{"compound": "Co", "space_group": "Fm-3m", "method": "GGA-PBE", "bulk modulus [GPa]": 212, "expt.": "bulk modulus 182 GPa (300 K)"}
{"compound": "FeAl", "space_group": "Pm-3m", "method": "MACE-MPA-0 (machine-learned potential)", "bulk modulus [GPa]": 140, "expt.": "bulk modulus 152 GPa (B2)"}
{"compound": "Rb2BaZnF6", "space_group": "P4/mmm", "method": "DFT-LDA", "bulk modulus [GPa]": 55}
{"compound": "Ta2VN3", "space_group": "P-6", "method": "MACE-MPA-0 (machine-learned potential)", "bulk modulus [GPa]": 243}
{"compound": "cubic CsSnCl3", "space_group": "Pm-3m", "method": "r²SCAN", "bulk modulus [GPa]": 26}
{"compound": "ScLuAl2O6", "space_group": "P-3m1", "method": "PET-OMat-S (machine-learned potential)", "bulk modulus [GPa]": 188}
{"compound": "BaCd2Sb2", "space_group": "P-3m1", "method": "PET-OMat-S (machine-learned potential)", "bulk modulus [GPa]": 35}
{"compound": "NaScZn4P4", "space_group": "P2/m", "method": "GGA-PBEsol", "bulk modulus [GPa]": 77}
{"compound": "HfGeN2", "space_group": "P4/mmm", "method": "optB88-vdW", "bulk modulus [GPa]": 186}
{"compound": "W2SiC", "space_group": "P4/mmm", "method": "r²SCAN", "bulk modulus [GPa]": 258}
{"compound": "W5Mo2N7", "space_group": "P-6m2", "method": "PET-OMat-S (machine-learned potential)", "bulk modulus [GPa]": 355}
{"compound": "InGaN2", "space_group": "P3m1", "method": "GGA-PBE", "bulk modulus [GPa]": 139}
{"compound": "VMnAl2B2", "space_group": "Amm2", "method": "PET-OMat-S (machine-learned potential)", "bulk modulus [GPa]": 161}
{"compound": "Si2CO6", "space_group": "C2", "method": "MACE-MPA-0 (machine-learned potential)", "bulk modulus [GPa]": 90}
{"compound": "InGa4As2Sb3", "space_group": "I-4m2", "method": "GGA-PBEsol", "bulk modulus [GPa]": 55}
{"compound": "wurtzite CdSe", "space_group": "P6_3mc", "method": "PBE+D3", "bulk modulus [GPa]": 50, "expt.": "bulk modulus 54 GPa (polycrystal, 298 K)"}
{"compound": "Mg2Zn2S3Se", "space_group": "P3m1", "method": "GGA-PBEsol", "bulk modulus [GPa]": 63}
{"compound": "wurtzite MgS", "space_group": "P63mc", "method": "AM05", "bulk modulus [GPa]": 56, "expt.": "MgS (Fm-3m): bulk modulus 78.9 GPa (powder, high-pressure equation of state)"}
{"compound": "TaNb3C4", "space_group": "C2/m", "method": "MACE-MPA-0 (machine-learned potential)", "bulk modulus [GPa]": 347}
{"compound": "Ga3Al3NAs5", "space_group": "Pmm2", "method": "GFN1-xTB (tight binding)", "bulk modulus [GPa]": 66}
{"compound": "In3PAs2", "space_group": "P3m1", "method": "GGA-PBEsol", "bulk modulus [GPa]": 59}
{"compound": "Co3GaSnS2", "space_group": "R-3m", "method": "PET-OMat-S (machine-learned potential)", "bulk modulus [GPa]": 108}
{"compound": "SiSe2", "space_group": "Ibam", "system": "on the lattice of SiS2", "method": "optB88-vdW", "bulk modulus [GPa]": 39}
{"compound": "Sc5NiSb3", "space_group": "P6_3/mcm", "method": "MACE-MPA-0 (machine-learned potential)", "bulk modulus [GPa]": 69}